* VW2TaS8 [#156]: r2SCAN+D3(BJ) density of states within about 0.4 eV of the Fermi level 0.222 states/eV per atom, spin polarisation near the Fermi level -24.23 %, largest spin moment on one atom 0.980 μB
* Nb5Si3 [P63/mcm]: BLYP (remark: doubtful: the average over energy may be far from the value at the Fermi level itself, and can even change the other way) density of states within about 0.4 eV of the Fermi level 0.729 states/eV per atom
* SrLaAuIn [#216], Lu_La center, 1 out of 8: HSE12s density of states within about 0.4 eV of the Fermi level 0.580 states/eV per atom
* MoSiC2 [#160], neutral Si_i center, 28-atom host supercell: r2SCAN meta-GGA (remark: doubtful: the average over energy may be far from the value at the Fermi level itself, and can even change the other way) density of states within about 0.4 eV of the Fermi level 0.410 states/eV per atom
* YScB4 [#191], Ca_Y center, 1 out of 9: r2SCAN+rVV10 density of states within about 0.4 eV of the Fermi level 0.280 states/eV per atom
* Pt5CuP [#123], neutral Va_Pt center (12-fold site), 28-atom host supercell: r2SCAN+SOC density of states within about 0.4 eV of the Fermi level 0.628 states/eV per atom
* Nb5Ge3 [#69], Be_Ge center (10-fold site), 1 out of 12: r2SCAN meta-GGA density of states within about 0.4 eV of the Fermi level 0.355 states/eV per atom
* LaNiO3 [#167]: r2SCAN+rVV10 density of states within about 0.4 eV of the Fermi level 0.270 states/eV per atom
* molybdenum mononitride (MoN) [#156], Fe_Mo center, 1 out of 18: r2SCAN meta-GGA density of states within about 0.4 eV of the Fermi level 0.518 states/eV per atom, spin polarisation near the Fermi level -6.16 %, net spin moment of the cell 3.172 μB, largest spin moment on one atom 3.275 μB
* Mg6Sn5Bi [C2/m]: HSE06 hybrid DFT density of states within about 0.4 eV of the Fermi level 0.362 states/eV per atom
* CdSn6ZnO8 [#6], neutral Va_O center (site 6 of 8), 32-atom host supercell: r2SCAN meta-GGA density of states within about 0.4 eV of the Fermi level 0.109 states/eV per atom
* BaCaAg2Zn2 [#12], Mg_Ca center, 1 out of 4: r2SCAN meta-GGA density of states within about 0.4 eV of the Fermi level 0.565 states/eV per atom
* L12 TiAl3 [Pm-3m], Na substituting for Ti, 1 in 8: rev-vdW-DF2 density of states within about 0.4 eV of the Fermi level 0.494 states/eV per atom
* Hf2Cu2Ga [#127], Ge_Ga center, 1 out of 6: HSE06 hybrid DFT density of states within about 0.4 eV of the Fermi level 0.410 states/eV per atom
* T′-lanthanum copper oxide [#139], Se_O center (4-fold site), 1 out of 20: DFT (PBEsol) density of states within about 0.4 eV of the Fermi level 0.283 states/eV per atom
* RuPt8 [#139], Pd_Pt center (next to 10 Pt and 2 Ru), 1 out of 24: r2SCAN+SOC density of states within about 0.4 eV of the Fermi level 1.379 states/eV per atom
* tetrataenite (NiFe): vdW-DF-C09 density of states within about 0.4 eV of the Fermi level 0.817 states/eV per atom, spin polarisation near the Fermi level -23.81 %, largest spin moment on one atom 2.581 μB; vs observed: NiFe (alloy, Fm-3m): ordered moment = 2.6 μB (for Fe, neutron diffuse scattering)
* Sr3InO [#51], neutral Va_Sr center (9-fold site), 30-atom host supercell: r2SCAN+D3(BJ) density of states within about 0.4 eV of the Fermi level 0.493 states/eV per atom
* Hf2ZrNi2Si3 [#12], Ga_Si center (next to 1 Hf, 3 Ni, 1 Si and 4 Zr), 16.7% Ga substitution: DFT (PBEsol) density of states within about 0.4 eV of the Fermi level 0.598 states/eV per atom
* Y8PSe4S3 [#166], neutral Se_i center, 32-atom host supercell: optB88-vdW density of states within about 0.4 eV of the Fermi level 0.363 states/eV per atom
* PuRh3 [#221], Sn_Rh center, 1 out of 24: HISS density of states within about 0.4 eV of the Fermi level 0.436 states/eV per atom, spin polarisation near the Fermi level 34.37 %, net spin moment of the cell 20.71 μB, largest spin moment on one atom 4.236 μB
* HfPt6Cu [P4/mmm]: HSE06 hybrid DFT density of states within about 0.4 eV of the Fermi level 0.612 states/eV per atom
* Nb2AuC [#166], neutral Va_Au center, 28-atom host supercell: DFT (PBEsol) density of states within about 0.4 eV of the Fermi level 0.535 states/eV per atom
* Sn4GeSi3 [#1]: DFT (PBEsol) density of states within about 0.4 eV of the Fermi level 0.106 states/eV per atom